(010)-oriented TiCoSi surface (space group Pnma), 7.3 Å thick layer; PBEsol; mean distance to the nearest neighbour 2.321 Å; distance between the film's outermost nuclei 5.935 Å; shortest distance between two atoms 2.236 Å
ScAl5N6 (space group R3), V_N^0 (site 1 of 4), supercell size: 24 atoms; r2SCAN; net spin moment of the cell 0.999 μB; largest spin moment on one atom 0.061 μB
WNbS3Te (space group P3m1), Ta_Nb, 1 in every 4 substituted; SevenNet-0 (machine-learned potential) (remark: doubtful: it includes the strain energy of another functional's geometry); substitution energy 0.00 eV
InGa3Al2P2As4 (space group P1); GFN1-xTB (tight binding); volume 23.0 Å³ per atom
In3GaP4 (space group Amm2), Sn substituting for In (site 2 of 2), 1 in 12; PW91 (remark: doubtful: it includes the strain energy of another functional's geometry); substitution energy 0.90 eV
ZrSeTe (space group P3m1), H_i^0, 27-atom host supercell, chemical potentials taken from the elemental phases; MACE-MPA-0 (machine-learned potential) (remark: doubtful: it includes the strain energy of another functional's geometry); formation energy 0.45 eV
(001)-oriented trirutile iron(III) tellurate surface, 17.9 Å thick layer; PBE (remark: not the ground state); mean distance to the nearest neighbour 1.910 Å; distance between the film's outermost nuclei 16.42 Å; shortest distance between two atoms 1.849 Å
(11-20)-oriented CaCuP surface (space group P6_3/mmc), 6.0 Å thick layer; optB88-vdW; computed band gap 0.52 eV; vs experiment: CaCuP (hexagonal, planar Cu-P sheets, P63/mmc): optical gap 2.5 eV (film, optical transmission and reflection)
Mg2Zn3Cd3O8 (space group Pm); MACE-MPA-0+D3(BJ) (machine-learned potential); shear modulus (Hill average) 28.77 GPa; Young's modulus (Hill average) 79.45 GPa; highest zone-centre vibration of the computed cell 551.6 cm⁻¹; energy of mixing from MgZn3O4 and MgCd3O4 in the Pm structure 14.07 meV/atom; Poisson's ratio (Hill average) 0.381; longitudinal speed of sound in a polycrystal 5.253 km/s
post-perovskite CaRhO3, N_O (4-fold site), 5.56% N-doped; SCAN (remark: doubtful: the run may have ended in a false, metastable or unconverged electronic or spin state); density of states within about 0.4 eV of the Fermi level 0.506 states/eV per atom; net spin moment of the cell 0.028 μB; largest spin moment on one atom 0.010 μB
CuAu-ordered Al0.5Ga0.5N; PBE (remark: doubtful: it includes the strain energy of another functional's geometry); energy of mixing from GaN and AlN in the F-43m structure 1.913 meV/atom
orthorhombic Ni3Sb; revPBE; density of states within about 0.2 eV of the Fermi level 0.719 states/eV per atom
Cd3ZnS4 (space group P1), neutral Cd-on-Zn antisite, 32-atom cell, from the pure elements; TPSS (remark: doubtful: it includes the strain energy of another functional's geometry); formation energy 0.67 eV
(0001)-oriented C40 tantalum digermanide surface, 9.1 Å thick layer; PBE; work function 4.36 eV
1T-platinum ditelluride, Bi_Te, 1 in every 18 substituted; PBE+D3(BJ) (remark: doubtful: the average over energy may be far from the value at the Fermi level itself, and can even change the other way); density of states within about 0.4 eV of the Fermi level 0.353 states/eV per atom
α-quartz SiO2 (space group P3121), (0001) surface, 9.1 Å film; PBEsol; ionization energy 8.40 eV; vs experiment: SiO2 (amorphous): ionisation energy 9.4 eV
HfSTe (space group P3m1), V_Te^0 (site 4 of 4), supercell size: 36 atoms; PBE+D3(BJ); mean outward shift of the defect site's first shell of neighbours 0.297 Å; largest shift of a host atom 0.340 Å
(11-20)-oriented ordered Ga0.25Al0.75Sb surface (space group R3m), 11.0 Å thick layer; PBE; electron affinity 4.17 eV
YInGa2N4 (space group I-4), Pb_Y, 1 in every 4 substituted; LAK (remark: doubtful); net spin moment of the cell 0.375 μB; largest spin moment on one atom 0.064 μB
Sc4IrCuZn2 (space group R-3m), Y_Sc (next to 1 Cu, 3 Ir and 4 Zn), 1 in every 16 substituted; r2SCAN (remark: doubtful: the average over energy may be far from the value at the Fermi level itself, and can even change the other way); density of states within about 0.4 eV of the Fermi level 0.575 states/eV per atom
(010)-oriented In4GaPAs4 surface (space group Imm2), 6.3 Å thick layer; PBE; electron affinity 4.55 eV
Cd3ZnTe2Se2 (space group Cmm2); HSE06; computed band gap 1.31 eV
(010)-oriented Sc3InAlN5 surface (space group Imm2), 9.0 Å thick layer; PBEsol; computed band gap 0.88 eV
Sr4Hf3ZrO12 (space group P4/m); PBE (remark: doubtful); hole mass (harmonic mean over directions) 2.513 m_e
MgTe, (110) film, about 12 Å thick, with S for the outermost Te; PW91; electron affinity 3.73 eV
SnGe4SeTe4 (space group Cm), Se_Ge^0 (site 3 of 4), supercell size: 30 atoms; r2SCAN+rVV10; mean outward shift of the defect site's first shell of neighbours 0.196 Å; largest shift of a host atom 0.271 Å
InGaSeTe (space group R3m), freestanding sheet, 1L nanosheet; PBE+D3(BJ) (remark: doubtful); electron affinity 3.71 eV
rhombohedral molybdenum(IV) sulfide, freestanding sheet, 5L; PBE+D3(BJ); electron effective mass 0.73 electron masses
ordered In0.25Ga0.75N (space group P3m1); HSE06; computed widest gap near the Fermi level 1.888 eV; computed gap between filled and empty levels 1.888 eV; vs experiment: In0.25Ga0.75N (alloy, P63mc): band gap 2.55 eV (film, 105 nm, 295 K, optical transmission)
rock-salt LaAs (space group Fm-3m), (001) surface, 9.2 Å film; MACE-MPA-0 (machine-learned potential); surface energy 0.59 J/m²
Al2Ga4Se3S3, freestanding sheet; LDA (remark: doubtful: it includes the strain energy of another functional's geometry); energy of mixing from Ga2SeS and Al2SeS as such sheets -0.153 meV/atom
HfCoNiSi2 (space group I-4m2), neutral Ni vacancy, 25-atom cell, from the pure elements; SevenNet-l3i5 (machine-learned potential); formation energy 1.38 eV